crystal  symmetry  case  theory  remark  result  experiment
monoclinic Sn2FeNaO6  C2/c  -  GGA-PBEsol  not the ground state  largest spin moment on one atom 3.978 μB  -
trigonal EuGeN2  P3m1  -  HSE06 hybrid DFT  -  largest spin moment on one atom 6.407 μB  -
monoclinic MnBiTe3  C2/m  -  HSE06 hybrid DFT  -  largest spin moment on one atom 3.871 μB  -
Na11Ag3Fe2O9  P3  -  PBE+U  -  largest spin moment on one atom 4.170 μB  -
CuFeC2O6  R-3  -2.25% biaxial strain in the (0001) plane  WC  -  largest spin moment on one atom 3.853 μB  -
tetragonal Ni12Pt4La3Eu4  I-42m  -  PBE+U  -  largest spin moment on one atom 6.720 μB  -
rhombohedral V3Na2Cl8  R-3m  -  GGA-PBEsol  not the ground state  largest spin moment on one atom 2.812 μB  -
double perovskite MoCoBa2O6  -  -2% biaxial strain in the (001) plane  r2SCAN meta-GGA  -  largest spin moment on one atom 2.681 μB; spin polarisation near the Fermi level -99.97 %  unstrained MoCoBa2O6 (Fm-3m): ordered moment 2 μB (for Co, 4 K, neutron diffraction)
rhombohedral CoFeCrScO6  R3  +0.75% shear strain between [1-100] and [0001]  HSE06 hybrid DFT  -  largest spin moment on one atom 3.999 μB  -
orthorhombic Al10Ni2Sc  Cmcm  -  GGA-PBE  -  largest spin moment on one atom 0.000 μB  -
hexagonal Cr3La5P  P6_3/mcm  -  GGA-PBE  -  largest spin moment on one atom 3.710 μB  -
cubic Re3Cr3C  Fd-3m  -  GGA-PBE  -  largest spin moment on one atom 0.000 μB  -
rock-salt BiGd  -  -0.8% biaxial strain in the (111) plane  GGA-PBEsol  -  largest spin moment on one atom 6.779 μB; energy relative to the unstrained cell 1.135 meV/atom; mean in-plane stress, positive in tension -0.646 GPa  -
cubic Zn2CrTi3C  Fd-3m  -  GGA-PBE  -  largest spin moment on one atom 2.680 μB  -
monoclinic NiLu2Si4O12  C2/m  -  r2SCAN meta-GGA  -  largest spin moment on one atom 1.730 μB  -
monoclinic CoFeGeSi  P2_1  +1.5% biaxial strain in the (001) plane  GGA-PBE  -  largest spin moment on one atom 0.801 μB; energy relative to the unstrained cell 5.017 meV/atom; mean in-plane stress, positive in tension 4.449 GPa  -
lacunar spinel GaV4Se8  F-43m  -  HSE06 hybrid DFT  -  largest spin moment on one atom 1.535 μB  -
Ni15Al4Sn  P4/mmm  -  GGA-PBE  -  largest spin moment on one atom 0.290 μB  -
cubic Cr4NiMgO8  F-43m  -  GGA-PBEsol  doubtful: a reported test of magnetic order or of stability may not show what is said of it  largest spin moment on one atom 2.317 μB  -
Mg3Co5O8  Pm  -  GGA-PBE  not the ground state  largest spin moment on one atom 2.623 μB  -
tetragonal VCoInF6  P4_2nm  -  r2SCAN meta-GGA  -  largest spin moment on one atom 2.720 μB  -
tetragonal RuTiSr2O6  P4/mmm  at 2 GPa  HSE06 hybrid DFT  doubtful  largest spin moment on one atom 1.125 μB  -
SrLuMn4O7  Cc  -  r2SCAN meta-GGA  -  largest spin moment on one atom 4.420 μB  -
rhombohedral AlTiPr2O6  R-3  +1% uniaxial strain along [0001], other dimensions held  GGA-PBE  -  largest spin moment on one atom 2.137 μB  -